First-principles data

AM05 predicts that Ge7Si [Cm] has a theoretical direct gap E_g,dir of 0.243 eV. MACE-MPA-0 (machine-learned potential) gives Ge3N8Si2Sn [Pm] (under uniaxial strain of +1.5% in the [100] direction) a strain energy per atom of 1.226 meV/atom and a σ_uniaxial (tensile > 0) of 2.222 GPa. Stillinger-Weber (force field) gives Cd5Hg3Te8 [Cm] (remark: without LO-TO splitting) a highest Γ-point phonon frequency of 200 1/cm. PBE+D3(BJ)-ATM gives β-GaN (ε_biax = -1.2% in the (001) plane) a V/N of 11.4 Å³/atom. Experimentally, unstrained GaN (P63mc) has a volume of 11.52 Å³/atom (diffraction). MACE-MPA-0 (machine-learned potential) predicts that AlGa3Ti4 [Pmmm] has a V/N of 15.8 Å³/atom. rVV10 gives Cs2Se [P6_3/mmc] (at 0.5 GPa) a V/N of 39.9 Å³/atom. DFT (PBEsol) gives O14P4SrV2 [P-1] (under uniaxial strain of +1.5% in the [010] direction, other dimensions fixed) a maximum site-projected spin moment of 1.862 μ_B, a strain energy per atom of 1.078 meV/atom and a σ_uniaxial (tensile > 0) of 2.409 GPa. DFT (PBEsol) predicts that NiPd [R-3m] (ε_biax = +1.5% in the (0001) plane) has a theoretical bandgap energy of 0.00 eV. HSE06@PBE predicts that GeSi3 [R3m] (at 1 GPa) has a theoretical direct gap E_g,dir of 1.706 eV. DFT (PBE) gives Mg8S4Se3Te [P3m1] (ε_biax = +1.5% in the (0001) plane) an effective mass of electrons of 0.23 m_0. SevenNet-0+D3(BJ) (machine-learned potential) predicts that GeSi3O8 [P3] has a V/N of 16.1 Å³/atom. DFT (PBE) predicts that β-N4Si3 (ε_biax = -0.75% in the (0001) plane) has a static dielectric constant κ of 8.2. In experiments on unstrained N4Si3 (P63/m), the static permittivity is 7.9 (ceramic, hot-pressed, at 10 GHz). rev-vdW-DF2 predicts that 3R-MoTe2 has a volumetric mass density of 7.627 g cm⁻³, a mean nearest-neighbor separation of 2.731 angstrom, an a-axis length of 3.540 angstrom, a cell length c of 21.13 angstrom and a ⟨d⟩ from the Te site to its 3 NNs of 2.732 angstrom. When MoTe2 (hexagonal, P63/mmc) is measured, the density is 7.7 g/cm³ (298 K). DFT-LDA gives AlMnRuTa [F-43m] (ε_biax = -1% in the (001) plane) a magnetization M of 0.19 μB/atom. DFT (PBEsol) gives a two-dimensional crystal of MoS4W (+1% uniaxial strain along the shortest lattice vector) an E_vac − E_VBM of 5.84 eV. PET-MAD-S 1.6 (machine-learned potential) gives PdSi2Ti [Pmn2_1] (under uniaxial strain of +0.5% in the [001] direction) a V/N of 14.3 Å³/atom. DFT (PBEsol) predicts that rock salt LaN (under uniaxial strain of -1.2% in the [001] direction) has a V/N of 18.0 Å³/atom. Experiment gives unstrained LaN (Fm-3m) a volume of 18.30 Å³/atom (diffraction). LAK predicts that a sheet of Al6Se5S (+0.5% biaxial strain in its plane) has a theoretical bandgap energy of 2.67 eV. PET-OMat-S (machine-learned potential) gives CSi7 [P-43m] (ε_biax = -0.8% in the (111) plane) a strain energy per atom of 1.678 meV/atom and a mean in-plane stress (negative in compression) of -1.921 GPa. DFT (PBEsol) gives Na5InSe2S2 [P21] (-1% uniaxial strain along [001]) an effective mass of electrons of 0.23 m_0. DFT (PBEsol) gives AlLaO3 [Imma] (at 4.5 GPa) (remark: doubtful) a directional harmonic mean hole mass ⟨1/m_h*⟩⁻¹ of 1.528 m_0. PBE+D3(BJ) predicts that HfPt3S8 [C2/m] has a ΔH_f of -0.70 eV per atom. PET-MAD-S 1.6+D3(BJ) (machine-learned potential) predicts that AlIn5P6 [Pm] (ε_biax = +1% in the (001) plane) has a strain energy per atom of 2.160 meV/atom and a mean in-plane stress (negative in compression) of 1.398 GPa. r2SCAN meta-GGA predicts that Ge2Sb2SnTe6 [R3m] has a N(E) within ~0.4 eV of E_F of 0.182 states/eV per atom. PBE0@PBE predicts that AlB5P6 [P-62m] has a theoretical direct gap E_g,dir of 1.545 eV. DFT-LDA predicts that MgCuS2 [P4mm] (remark: doubtful: it includes the strain energy of another functional's geometry) has a ΔH_f of -0.51 eV per atom. SevenNet-l3i5 (machine-learned potential) gives Ba2LaNbS6 [C2/m] a V/N of 27.6 Å³/atom. DFT-LDA gives Ag2C2MgO6 [R-3] a theoretical direct gap E_g,dir of 1.474 eV. SevenNet-0 (machine-learned potential) gives B2CNi2Y [I4/mmm] (at 5 GPa) a V/N of 10.6 Å³/atom. PET-MAD-S 1.6 (machine-learned potential) gives NaLiBr2 [P4/mmm] a V/N of 23.7 Å³/atom. r2SCAN meta-GGA gives LaYHf2O7 [Imma] an effective mass of electrons of 0.72 m_0. revPBE predicts that Mg2Sc2AlGaO8 [Pm] has an effective mass of electrons of 0.47 m_0.